Calculated properties

WSeTe, sheet
functional: DFT (PBE)
lattice constant a: 3.438 Å
mean NN distance: 2.620 Å
thickness t measured between outermost atomic centres: 3.500 Å
shortest Te–neighbor distance in the first coordination shell: 2.729 Å
longest Te bond length in the first coordination shell: 2.729 Å

Fe2AlB2 MAB phase, +1.6% (001) biaxial strain
functional: DFT (PBE)
lattice constant a: 2.961 Å
lattice parameter b: 11.20 Å
c lattice constant: 2.817 Å
mass per unit volume: 5.699 g/cm3
mean NN distance: 2.031 Å
shortest Al–neighbor distance in the first coordination shell: 2.317 Å
experiment: Fe2AlB2 (Cmmm): a = 2.917, b = 11.033, c = 2.866 Å (single crystal, 293 K, single-crystal X-ray diffraction, on the paper's own axes)

GaAl5N3P3 (space group Cm), -0.5% biaxial strain in the (001) plane
functional: DFT (PBEsol)
lattice constant a: 12.49 Å
lattice parameter b: 3.461 Å
c lattice constant: 8.547 Å
mass per unit volume: 3.193 g/cm3
mean NN distance: 2.053 Å
shortest P–neighbor distance in the first coordination shell: 2.232 Å

Nb2W2As3P5 (space group Cm)
functional: r2SCAN meta-GGA
lattice constant a: 8.873 Å
lattice parameter b: 3.279 Å
c lattice constant: 13.46 Å
mass per unit volume: 7.960 g/cm3
mean NN distance: 2.478 Å
conventional-cell β: 96.20 degrees

Ba2ZrPbO6 (space group P4/mmm)
functional: DFT (PBEsol)
lattice constant a: 4.242 Å
c lattice constant: 8.440 Å
mass per unit volume: 7.316 g/cm3
mean NN distance: 2.275 Å

In2AlAs2Sb (space group P3m1)
functional: DFT (PBEsol)
lattice constant a: 4.309 Å
c lattice constant: 10.59 Å
mass per unit volume: 5.149 g/cm3
mean NN distance: 2.584 Å
shortest Sb–neighbor distance in the first coordination shell: 2.738 Å
longest Sb bond length in the first coordination shell: 2.805 Å

KSnI2Br (space group Amm2), 1.5 GPa
functional: r2SCAN meta-GGA
lattice constant a: 5.851 Å
lattice parameter b: 12.20 Å
c lattice constant: 11.86 Å
mass per unit volume: 3.856 g/cm3
mean NN distance: 3.038 Å
shortest Br–neighbor distance in the first coordination shell: 2.849 Å

B8N7P (space group Cm), uniaxial strain ε = +0.8% along [100]
functional: DFT (PBE)
lattice constant a: 8.880 Å
lattice parameter b: 2.645 Å
c lattice constant: 9.224 Å
mass per unit volume: 3.357 g/cm3
mean NN distance: 1.594 Å
shortest B–neighbor distance in the first coordination shell: 1.557 Å

SnTiS2Se2 (space group P3m1), -0.5% biaxial strain in the (0001) plane
functional: rVV10
lattice constant a: 3.669 Å
c lattice constant: 11.95 Å
mass per unit volume: 4.634 g/cm3
mean NN distance: 2.582 Å
shortest Ti–neighbor distance in the first coordination shell: 2.467 Å
longest Ti bond length in the first coordination shell: 2.636 Å

YVO3 (space group Imma), uniaxial strain ε = +2% along [010]
functional: DFT (PBEsol)
lattice constant a: 5.343 Å
lattice parameter b: 7.836 Å
c lattice constant: 5.325 Å
mass per unit volume: 5.597 g/cm3
mean NN distance: 2.022 Å
shortest O–neighbor distance in the first coordination shell: 1.955 Å

tantalum monoarsenide (space group I41md), -2.25% (001) biaxial strain
functional: DFT-LDA
lattice constant a: 3.332 Å
c lattice constant: 11.83 Å
mass per unit volume: 12.94 g/cm3
mean NN distance: 2.560 Å
shortest Ta–neighbor distance in the first coordination shell: 2.560 Å
longest Ta bond length in the first coordination shell: 2.569 Å
experiment: unstrained TaAs (body-centred tetragonal NbAs type, I41md): a = 3.435, c = 11.641 Å (literature crystal structure determination)

CuBS2 (space group I-42d), +1% (001) biaxial strain
functional: DFT (PBEsol)
lattice constant a: 4.987 Å
c lattice constant: 8.908 Å
mass per unit volume: 4.151 g/cm3
mean NN distance: 2.018 Å
shortest S–neighbor distance in the first coordination shell: 1.941 Å
longest S bond length in the first coordination shell: 1.941 Å
experiment: unstrained CuBS2 (I-42d): a = 5.044, c = 8.947 Å (powder X-ray diffraction)

ordered Ge0.125Si0.875 (space group R3m)
functional: DFT-LDA
lattice constant a: 3.844 Å
c lattice constant: 37.64 Å
mass per unit volume: 2.784 g/cm3
mean NN distance: 2.346 Å
shortest Ge–neighbor distance in the first coordination shell: 2.365 Å
longest Ge bond length in the first coordination shell: 2.385 Å

PtNiSi2 (space group Pmn21)
functional: DFT-LDA
lattice constant a: 3.486 Å
lattice parameter b: 5.318 Å
c lattice constant: 5.724 Å
mass per unit volume: 9.700 g/cm3
mean NN distance: 2.332 Å
shortest Si–neighbor distance in the first coordination shell: 2.329 Å

CdSnPSb (space group R3m), 2 GPa
functional: DFT (PBEsol)
lattice constant a: 4.317 Å
c lattice constant: 21.43 Å
mass per unit volume: 5.530 g/cm3
mean NN distance: 2.589 Å
shortest P–neighbor distance in the first coordination shell: 2.514 Å
longest P bond length in the first coordination shell: 2.637 Å

VSnS4 (space group P-3m1), uniaxial strain ε = -2% along [1-100]
functional: PBE+D3(BJ)
lattice constant a: 3.426 Å
c lattice constant: 11.33 Å
mass per unit volume: 4.241 g/cm3
mean NN distance: 2.451 Å
shortest S–neighbor distance in the first coordination shell: 2.386 Å
longest S bond length in the first coordination shell: 2.531 Å